Computed values

| Compound | Symmetry | System | Functional | Result | experimental value |
|---|---|---|---|---|---|
| In<sub>3</sub>AsSb<sub>2</sub> | Imm2 | uniaxial strain ε = -1.5% along [100] | GGA-PBE | lattice parameter along the a axis 4.529 Å; unit-cell parameter b 13.77 Å; cell length c 6.514 Å; volumetric mass density 5.418 g/cm³; ⟨d<sub>NN</sub>⟩ 2.742 Å; shortest In nearest-neighbour distance 2.683 Å | - |
| Mn6GaSn | P-6m2 | no spin | GGA-PBEsol | lattice parameter along the a axis 5.220 Å; cell length c 4.073 Å; volumetric mass density 8.950 g/cm³; ⟨d<sub>NN</sub>⟩ 2.449 Å | - |
| CoCu<sub>2</sub> | I4/mmm | biaxial ε<sub>∥</sub> = +1%, (110) plane | GGA-PBEsol | lattice parameter along the a axis 2.453 Å; cell length c 11.14 Å; volumetric mass density 9.219 g/cm³; ⟨d<sub>NN</sub>⟩ 2.453 Å; shortest Co nearest-neighbour distance 2.453 Å; first-shell Co bond distance (max.) 2.545 Å | - |
| WC-type TaN | - | biaxial ε<sub>∥</sub> = -1.2%, (0001) plane | GGA-PBEsol | lattice parameter along the a axis 2.889 Å; cell length c 2.884 Å; volumetric mass density 15.53 g/cm³; ⟨d<sub>NN</sub>⟩ 2.205 Å; shortest Ta nearest-neighbour distance 2.205 Å; first-shell Ta bond distance (max.) 2.205 Å | unstrained TaN (P-6m2): a = 2.934, c = 2.883 Å (powder XRD refinement); unstrained TaN (ε, hexagonal, P-62m): density 13800 kg/m³ |
| ordered WS<sub>0.5</sub>Se<sub>0.5</sub>Te | P3m1 | - | r²SCAN+D3(BJ) | lattice parameter along the a axis 3.379 Å; cell length c 13.46 Å; volumetric mass density 9.156 g/cm³; ⟨d<sub>NN</sub>⟩ 2.561 Å; shortest Te nearest-neighbour distance 2.703 Å; first-shell Te bond distance (max.) 2.711 Å | - |
| ScGaO<sub>3</sub> | R3c | - | GGA-PBE | lattice parameter along the a axis 5.229 Å; cell length c 13.96 Å; volumetric mass density 4.902 g/cm³; ⟨d<sub>NN</sub>⟩ 1.980 Å; shortest Ga–X distance (X any atom) 1.954 Å | - |
| monoclinic NbWTi2O8 | Pm | - | GGA-PBEsol | lattice parameter along the a axis 4.757 Å; unit-cell parameter b 2.891 Å; cell length c 9.500 Å; volumetric mass density 6.361 g/cm³; ⟨d<sub>NN</sub>⟩ 1.953 Å; conventional unit cell angle β 90.26 degrees | - |
| δ-NbN | - | - | GGA-PBE | lattice parameter along the a axis 4.421 Å; volumetric mass density 8.219 g/cm³; ⟨d<sub>NN</sub>⟩ 2.210 Å; shortest Nb–X distance (X any atom) 2.210 Å | a = 4.393 Å (δ, cubic), density 8.47 g/cm³ (δ, cubic, B1 (rock-salt), calculated from X-ray lattice constants) |